r2SCAN+rVV10 predicts that NiMn2P3O9F3 (P212121) has an E_f of -2.4 eV per atom. r2SCANh predicts that triclinic InHfTaO6 (P-1, no. 2) has an E_f of -3.0 eV per atom. r2SCAN+rVV10 gives Cs2KP (Pmmn) an E_f of -0.3 eV per atom. DFT-PBE predicts that LuCo3Ge2 (P6/mmm) has an E_f of -0.4 eV per atom. DFT (r2SCAN) predicts that orthorhombic LaYGe3 (Cmcm, no. 63) has an E_f of -0.8 eV per atom. DFT (r2SCAN) gives orthorhombic Cs2TlSrBr5 (Pmc21, no. 26) an E_f of -1.9 eV per atom. DFT-PBE gives L12 MnNi3 (Pm-3m, no. 221) an E_f of -0.1 eV per atom. r2SCANh predicts that barite-type BaSeO4 has an E_f of -1.9 eV per atom. When BaSeO4 (Pnma) is measured, the formation enthalpy is -280 kcal/mol (298 K). DFT (r2SCAN) gives SiHS (Fdd2) (no spin) an E_f of -0.3 eV per atom. DFT (r2SCAN) gives tetragonal TiWO4 (I41md, no. 109) an E_f of -2.6 eV per atom. DFT (r2SCAN) predicts that hexagonal ThRhAs (P63mc, no. 186) has an E_f of -1.3 eV per atom. r2SCAN+rVV10 predicts that ZnMn4S5 (R3m) has an E_f of -1.1 eV per atom. DFT-PBE gives monoclinic AlAsO4 (P21/c, no. 14) an E_f of -1.9 eV per atom. When AlAsO4 (P3121) is measured, the formation enthalpy is -1431.1 kJ/mol (298.15 K). DFT-PBE gives CaCl2 (P42/mnm) an E_f of -2.5 eV per atom. In the lab, CaCl2 (Pnnm) shows a formation enthalpy of -795.8 kJ/mol. DFT (r2SCAN) predicts that La2Fe2S5 (Cmc21) has an E_f of -1.6 eV per atom. DFT (r2SCAN) predicts that trigonal YOF has an E_f of -4.2 eV per atom. When it is measured, the formation enthalpy is -1235 kJ/mol (powder, 298 K, oxide melt drop solution calorimetry). DFT (r2SCAN) predicts that triclinic K5Ag3F12 (P-1, no. 2) has an E_f of -2.2 eV per atom. DFT (r2SCAN) gives BaLu2PdO5 (P4/mbm) an E_f of -2.9 eV per atom. DFT (r2SCAN) predicts that FeW2N5 (C2221) has an E_f of -0.1 eV per atom. r2SCAN+U predicts that trigonal Ni7Ga2O10 (P-3m1, no. 164) has an E_f of -1.4 eV per atom. r2SCAN+rVV10 predicts that monoclinic ErCu2ScTe4 (P2/m, no. 10) has an E_f of -1.0 eV per atom. DFT (r2SCAN) gives Ce2Ni2Sn7As9 (P-3m1) an E_f of -0.4 eV per atom. DFT (r2SCAN) predicts that orthorhombic Lu2CrO6 (Ccce, no. 68) has an E_f of -3.0 eV per atom. DFT (r2SCAN) predicts that cubic NaGdAg6O8 (Pm-3, no. 200) has an E_f of -0.9 eV per atom. DFT (r2SCAN) predicts that tetragonal Cd3CrTe4 (I-42m, no. 121) has an E_f of -0.4 eV per atom. DFT-PBE predicts that monoclinic BaLu2F8 (C2/m, no. 12) has an E_f of -4.0 eV per atom. DFT (r2SCAN) gives orthorhombic SrCuCrS3 (Cmcm, no. 63) an E_f of -1.3 eV per atom. DFT (r2SCAN) gives orthorhombic Ca2GeO4 (Cmce, no. 64) an E_f of -2.7 eV per atom. DFT (r2SCAN) predicts that rhombohedral TiMn4BeGa2 (R-3m, no. 166) has an E_f of -0.2 eV per atom. DFT (r2SCAN) gives Y2Fe15Al2 (R-3m) an E_f of 0.0 eV per atom. DFT-PBE predicts that rock-salt LaAs (Fm-3m, no. 225) has an E_f of -1.6 eV per atom. Measurements on it find a formation enthalpy of -73 kcal/mol (NaCl structure). r2SCAN+rVV10 gives T′-phase La2CuO4 an E_f of -2.9 eV per atom.